Calculated properties

HSE06@PBE predicts that the (0001) surface plane of rhombohedral Mg2Pt3O8 (space group No. 166) (9.7 Å thick) has a calculated band gap Eg of 3.54 eV.
WC gives cubic SiGe3C4 (space group No. 215) a calculated band gap Eg of 1.77 eV.
HSE06@PBE predicts that the (11-20) surface plane of rhombohedral YAlO3 (space group No. 167) (5.3 Å thick) has a calculated band gap Eg of 5.52 eV.
LDA gives the (010) surface plane of orthorhombic ScGaAlN3 (space group No. 44) (8.8 Å thick) a calculated band gap Eg of 1.82 eV.
WC gives the (100) surface plane of tetragonal GeSi2C2Sn (space group No. 119) (6.9 Å thick) a calculated band gap Eg of 0.00 eV.
HSE06+D3(BJ) gives rhombohedral GaAlO3 (space group No. 160) a calculated band gap Eg of 3.61 eV. As measured, GaAlO3 (alloy, R-3c) has a band gap of 6.45 eV (film, XPS energy-loss onset).
mBJ predicts that triclinic In5Ga3O12 (space group No. 1) has a calculated band gap Eg of 2.99 eV.
HSE06@PBE gives orthorhombic Li2Si2O5 (space group No. 37) a calculated band gap Eg of 7.24 eV.
HSE gives zinc blende SiGe (space group No. 216) a calculated band gap Eg of 1.16 eV. Experiment gives Si0.5Ge0.5 (alloy, amorphous) an optical gap of 1.45 eV (film, hydrogenated a-Si,Ge:H, about 50 at.% Ge, glow discharge, Tauc plot).
HSE predicts that rhombohedral GeBiSbTe4 (space group No. 160) has a calculated band gap Eg of 0.51 eV. In the lab, GeBiSbTe4 (trigonal, R-3m) shows a band gap of 0.2 eV.
GGA-PBE predicts that the (11-20) surface plane of ferroelectric LiTaO3 (5.1 Å thick) has a calculated band gap Eg of 3.96 eV. Measurements on bulk LiTaO3 (R3c) find a band gap of 4.7 eV.
HSE06@PBE gives a freestanding sheet of trigonal In2TeSe (space group No. 156) (thickness of 3 layers) a calculated band gap Eg of 1.16 eV.